Calculated properties

[HSE06] NbAs in No. 109: calculated band gap = 0.00 eV [experimental value: band gap 0 eV (metallic, no gap)]